Sr3Ge2N2 (P21/m): theory against experiment

Volume
- calculated, DFT-PBE: 22.69 Å³/atom
- calculated, DFT-PBEsol: 21.69 Å³/atom
- calculated, r²SCAN+rVV10: 22.04 Å³/atom
- calculated, DFT (r2SCAN): 22.34 Å³/atom
- measured: 22.34 Å³/atom (diffraction)